KP2Sb (space group Fd-3m) | DFT-PBEsol | density of states within about 0.2 eV of the Fermi level: 0.868 states/eV per atom
ordered W0.5Mo0.5C (space group Pmm2), [010] axis strained by +1.6%, remaining dimensions unchanged | DFT-PBEsol | density of states within about 0.2 eV of the Fermi level: 0.188 states/eV per atom | mean Fermi velocity: 4.899 10⁵ m/s | energy relative to the unstrained cell: 5.033 meV/atom | uniaxial stress, positive in tension: 10.37 GPa
ordered In0.5Ga0.5S (space group P-6m2), uniaxially strained by +3% along [0001] | PBE+D3(BJ) | volume: 24.4 Å³/atom
SrCaTi2O6 (strontium calcium titanium oxide) (space group I-42m) | hybrid DFT (HSE06) | calculated band gap: 3.62 eV
TiMo2SnS8 (titanium molybdenum tin sulfide) (space group C2/m) | DFT-PBE (remark: doubtful: it includes the strain energy of another functional's geometry) | energy of formation: -0.69 eV/atom
Ag2InAlO4 (silver indium aluminum oxide) (space group P-1), C2/m ordering | DFT (LDA) | volume: 12.5 Å³/atom
fcc gold, biaxially strained by -0.75% in the (001) plane | DFT-PBEsol | density: 19.27 g/cm³ | mean distance to the nearest neighbour: 2.865 Å | shortest distance from Au to its first shell of neighbours: 2.865 Å | longest distance from Au to its first shell of neighbours: 2.895 Å | strain normal to the (001) plane: 1.336 %; vs experimental value: unstrained Au (fc cubic, Fm-3m): density = 19.3 g/cm³ (293 K)
Sc-V-Cu compound ScVCu2 (space group P4/mmm) | SevenNet-l3i5 (machine-learned potential) (remark: without LO-TO splitting) | top optical phonon: 212 cm-1
C2CrN3Zr4 (space group I4/mmm) | DFT-PBEsol | volume: 11.7 Å³/atom
ordered Ni2Ge0.5Sn0.5 (space group P-6m2), under an applied pressure of 7.5 GPa | PET-OMAD-S (machine-learned potential) | volume: 12.0 Å³/atom
BrCdCsI2 (space group Fmmm) | DFT (LDA) | energy relative to the Pmmm order: 19.20 meV/atom
ordered Zr0.5Ti0.5O2 (space group P2/c) | DFT-PBE | volume: 13.1 Å³/atom
ordered W0.5Mo0.5 (space group Cmmm), biaxially strained by -3% in the (100) plane | LDA (VWN) | density of states within about 0.2 eV of the Fermi level: 0.556 states/eV per atom
CNNbTa (space group P3m1) | PET-OMAD-S (machine-learned potential) | shear modulus (Hill average): 55.03 GPa | Young's modulus (Hill average): 153.1 GPa | elastic constant C11: 311.3 GPa | elastic constant C12: 189.5 GPa | elastic constant C13: 195.3 GPa | elastic constant C33: 335.5 GPa
ReSSe (space group P-3m1) | PBE+D3(BJ) | bulk modulus: 55 GPa
C3Si7 (space group Imm2), under an applied pressure of 8 GPa | DFT-PBEsol | density of states within about 0.2 eV of the Fermi level: 0.235 states/eV per atom
CSi3 (space group P-4m2), biaxially strained by +3.6% in the (001) plane | Tersoff (force field) (remark: without LO-TO splitting) | top optical phonon: 815 cm-1
AsGaInP (space group Pm), biaxially strained by +1.5% in the (100) plane | DFT (r2SCAN) | volume: 24.7 Å³/atom
Ni-Ti compound NiTi2 (space group Fm-3m) | DFT-PBEsol | density: 5.353 g/cm³ | mean distance to the nearest neighbour: 2.496 Å | lattice constant a: 5.765 Å | mean distance from the Ni site to its 8 nearest neighbours: 2.496 Å
cubic indium nitride | DFT-PBEsol (remark: without LO-TO splitting) | top optical phonon: 451 cm-1; vs experimental value: InN (F-43m): highest zone-centre phonon = 457 cm⁻¹ (film, Raman scattering)
BaTiO2S (space group Pm), -2.4% uniaxial strain along [010] | hybrid DFT (HSE06) | calculated band gap: 2.75 eV
NbWTi2O8 (space group Cm) | DFT (LDA) (remark: doubtful: it includes the strain energy of another functional's geometry) | energy of formation: -2.96 eV/atom
Sr2ScNbO6 (strontium scandium niobium oxide) (space group I4/m), uniaxially strained by +1.5% along [100] | DFT (r2SCAN) (remark: doubtful: the result may have an error that comes from the set-up or the analysis) | mean electron mass: 0.79 m_e
ScRuGe (scandium ruthenium germanide) (space group P-62m), biaxially strained by -2.4% in the (0001) plane | DFT (r2SCAN) | mean in-plane stress, positive in tension: -6.528 GPa